DFT results

Compound	Symmetry	Case	Theory	Theoretical band gap [eV]	expt.
MgAgSe2O6	C2/m	+1.2% uniaxial strain along [100]	DFT-r2SCAN	0.0	-
chalcopyrite cadmium silicon diarsenide	I-42d	+2% biaxial strain in the (100) plane	DFT-HSE06	1.3	unstrained CdSiAs2 (I-42d): band gap = 1.6 eV
RbGeSbBr6	P312	-	PBEsol+SOC	2.4	-
Au-Cu-Ag-In compound Au2CuAgIn8	I4/mmm	-	DFT-HSE06	0.0	-
Sr5MgS6	C2/m	-	HISS	4.0	-
In3Ga2N4As	R3m	+2.25% uniaxial strain along [0001], other dimensions held	DFT-HSE06	0.0	-
molybdenum (Mo)	-	+1.6% biaxial strain in the (110) plane, other dimensions held	DFT-r2SCAN	0.0	unstrained Mo (Im-3m): band gap = 0 eV (a metal, no gap)
aluminum selenide Al2Se5	I4/m	on the lattice of In2Se5	WC	1.5	-
ilmenite-type zinc tin trioxide	-	-	DFT-HSE06	3.4	band gap = 3.7 eV (powder, optical absorption)
zinc platinum silicide ZnPt2Si2	C2/m	on the lattice of MgPt2Si2	DFT-PBEsol	0.0	-
In2AlBN4	I-4	+1% uniaxial strain along [110]	DFT-HSE06	2.5	-
ordered ZrHfSi0.25Ge0.75	I4mm	-	DFT-HSE06	0.0	-
HfTiRuPtSb2	Cc	-	DFT-HSE06	1.6	-
beta-magnesium silver antimonide	-	-	DFT-HSE06	0.0	MgAgSb (I-4c2): band gap = 0.16 eV (estimate from experiment)
HfIrCu	Cmcm	-0.8% biaxial strain in the (010) plane	AM05	0.0	-
magnesium zinc oxide Mg5ZnO6	R32	+1% biaxial strain in the (0001) plane, other dimensions held	WC	2.5	-